Computed values

At the r2SCAN level, Zn2SnO4 in Pbam (remark: without LO-TO splitting) shows a highest zone-center phonon frequency of 687 cm⁻¹. As measured, Zn2SnO4 (inverse spinel, Fd-3m) has a highest zone-centre phonon of 667 cm⁻¹ (ceramic, 300 K, Raman spectroscopy).

At the LDA level, Ge1 Si1 in Cm (pressurized to 3 GPa) (remark: without LO-TO splitting) shows a highest zone-center phonon frequency of 504 cm⁻¹. Experimentally, Si0.5Ge0.5 (diamond-type random alloy, Fd-3m) has a highest zone-centre phonon of 490 cm⁻¹ (film, 300 K, Raman scattering).

According to rVV10, O9 Se4 in R$\bar{3}$ (-2% biaxial strain parallel to (0001)) has a lowest optical phonon at the zone centre (negative if imaginary) of 62.47 cm⁻¹.

At the AFQMC level, aluminum nitride in Fm$\bar{3}$m shows a bulk modulus of 276 GPa. Experimentally, it has a bulk modulus of 221 GPa (rocksalt).

According to SOGGA, Nb1 Ti1 in Imma has a volume of 17 Å³ per atom.

According to HSE06, α-cristobalite SiO2 in P41212 (+3% uniaxial strain along [001]) has a mean transverse strain of 0.406 %.

At the PET-OMat-S (machine-learned potential) level, Y4LaAl5 in P4/mmm shows a bulk modulus of 61 GPa.

At the r2SCAN level, Au1 In2 in I4/mcm shows a volume of 22 Å³ per atom. Measurements on Au1 In2 (Fm-3m) find a volume of 22.91 Å³/atom (diffraction).

At the r2SCAN level, SrHfO3 in R-3 (+2% biaxial strain in the (0001) plane, other dimensions held) (remark: without LO-TO splitting) shows a highest zone-center phonon frequency of 634 cm⁻¹.

According to PBEsol, Mg3 O4 Zn1 in Cmmm has a calculated band gap of 3.3 eV.

According to HSE06, Cu2 Ga1 In1 Se4 in I$\bar{4}$ has a calculated smallest direct gap of 2.406 eV.

According to AM05, Sr2Ca2Bi2S in I4/mmm has a hole mass (harmonic mean over directions) of 0.182 m_e, a shear modulus (Hill average) of 24.36 GPa, a Young's modulus (Hill average) of 59.72 GPa, an elastic constant C11 of 87.50 GPa and an elastic constant C12 of 9.30 GPa.